{"compound": "InAu₂SnBi(010) surface", "space_group": "C2/m", "system": "film 8.9 angstroms in thickness", "method": "DFT-r2SCAN", "remark": "doubtful", "DOS within ~0.2 eV of E_F [states/eV per atom]": 0.307}
{"compound": "Ti8Si", "space_group": "I4/mmm", "method": "DFT-r2SCAN", "heat of formation [eV per atom]": -0.18}
{"compound": "TiSiO₄", "space_group": "I4₁md", "method": "DFT-PBEsol", "⟨ε_∞⟩": 5.903, "n_∞ (orientational average)": 2.430}
{"compound": "AlB2-type CrB2", "space_group": "P6/mmm", "method": "DFT-HSE06", "DOS within ~0.4 eV of E_F [states/eV per atom]": 0.175, "spin polarization ratio near the Fermi energy [%]": 15.72, "largest on-site spin moment [μB]": 2.433, "measured": "ordered moment 0.5 μB (for Cr, in a cycloidal order, by neutron scattering, on a very thin sample)"}
{"compound": "FeRh₂S₄", "space_group": "I4₁/amd", "system": "Cl_S, 1 in every 16 substituted", "method": "WC", "remark": "doubtful", "DOS within ~0.4 eV of E_F [states/eV per atom]": 0.546, "largest on-site spin moment [μB]": 1.791}
{"compound": "LiMn₃S₄F₂", "space_group": "P-3m1", "system": "P_S (3-fold site), 1 in every 12 substituted", "method": "DFT-HSE06", "DOS within ~0.4 eV of E_F [states/eV per atom]": 0.209, "spin polarization ratio near the Fermi energy [%]": 91.15, "total magnetic moment per cell [μB]": 35.06, "largest on-site spin moment [μB]": 4.296}
{"compound": "Hg₇STe₆", "space_group": "I-4m2", "method": "DFT (LDA)", "calculated ε(lowest unoccupied) − ε(highest occupied) [eV]": 0.000}
{"compound": "Mn₂ZnC", "space_group": "P6₃/mmc", "method": "DFT-r2SCAN", "DOS within ~0.2 eV of E_F [states/eV per atom]": 0.420, "spin polarization ratio near the Fermi energy [%]": -36.60, "largest on-site spin moment [μB]": 2.562}
{"compound": "FrRb₂Br₃", "space_group": "P-3m1", "system": "V_Fr⁰, 24-site supercell", "method": "DFT-PBEsol", "total magnetic moment per cell [μB]": 0.980, "largest on-site spin moment [μB]": 0.081}
{"compound": "ordered GeSe₀.₂₅Te₀.₇₅(010) surface", "space_group": "P2/c", "system": "film 16.5 angstroms in thickness", "method": "DFT-r2SCAN", "calculated VBM–CBM gap [eV]": 0.51}
{"compound": "CoPtNi₃Al₃", "space_group": "Amm2", "method": "SOGGA", "DOS within ~0.4 eV of E_F [states/eV per atom]": 0.692}
{"compound": "CsScCdCl6", "space_group": "P312", "system": "neutral Cl vacancy, 27-atom cell", "method": "r²SCAN+D3(BJ)", "remark": "doubtful: the cell's symmetry or starting geometry may have kept it from a lower structure", "calculated max. energy gap near E_F [eV]": 4.118, "calculated ε(lowest unoccupied) − ε(highest occupied) [eV]": 0.274}
{"compound": "NbW(010) surface", "space_group": "Cmmm", "system": "film 11.3 angstroms in thickness", "method": "DFT-PBEsol", "surface energy per unit area [J/m2]": 2.95}
{"compound": "SrVZnF₆(11-20) surface", "space_group": "P312", "system": "film 10.8 angstroms in thickness", "method": "DFT-HSE06", "surface energy per unit area [J/m2]": 0.60}
{"compound": "YRu2GeSi", "system": "(100) film, about 8 Å thick", "method": "SOGGA", "DOS within ~0.2 eV of E_F [states/eV per atom]": 0.811}
{"compound": "open-framework Si (Si24)", "space_group": "Cmcm", "system": "Fe substituting for Si (site 1 of 3), 1 in 36", "method": "DFT (LDA)", "calculated ε(lowest unoccupied) − ε(highest occupied) [eV]": 0.157}